First-principles data

TcFe4 intermetallic (Fmmm, no. 69), (013) facet; r²SCAN; E_surf 2.68 J m-2
hafnium selenide HfSe (P-6m2, no. 187), (0001) facet; r2SCAN+rVV10; E_vac − E_F 4.95 eV
bismuth scandium selenide BiScSe3 (P2_1/m, no. 11), (10-1) facet; HSE06, as a correction to r2SCAN+rVV10; HSE06 ionization potential of the most stable surface 5.81 eV; depth of the HSE06 conduction band minimum below the vacuum level 4.27 eV
NiIrGe2 (Pmn21), (101) surface; RPBE; RPBE-calculated hydrogen adsorption energy ΔE_H* -0.26 eV; RPBE-calculated sulfur adsorption energy ΔE_S* -0.91 eV; ΔE_H* − ΔE_S* (RPBE) 0.65 eV
yttrium copper silicide YCu4Si2 (Cmmm, no. 65), (041) facet; r²SCAN (remark: on (041), next to Cu); E_a(H2* dissociation, r2SCAN) 0.51 eV; activation barrier E_a for dissociative adsorption of H2(g) calculated with the r2SCAN functional 0.319 eV; transition-state energy E_TS for dissociative adsorption of H2 (r²SCAN) 0.32 eV
W6Mo intermetallic (R-3, no. 148), (41-50) facet; r²SCAN; E_vac − E_F 4.34 eV
chalcopyrite copper indium sulfide; r2SCAN+rVV10; V/N 20.9 A^3/atom; vs experimental value: volume 21.04 Å³/atom (diffraction)
Ba2MgCl6 (P21/c); G₀W₀@r2SCAN, before the exciton; calculated G0W0 band gap without excitonic effects 8.54 eV
Ni6ZnGa8 (R-3), (11-20) surface, no spin; r²SCAN; E_vac − E_F 4.45 eV
As1 La3 S6 (Cmc2_1, no. 36); r²SCAN; V/N 27.6 A^3/atom
B1 Rh3 Sb1 (P6_3/m, no. 176), (10-12) facet; r²SCAN; E_surf 1.60 J m-2
O25 P1 Ta9 (I-4, no. 82); HSE06; calculated E_g (direct) 4.46 eV; calculated E_g (with SOC) 4.36 eV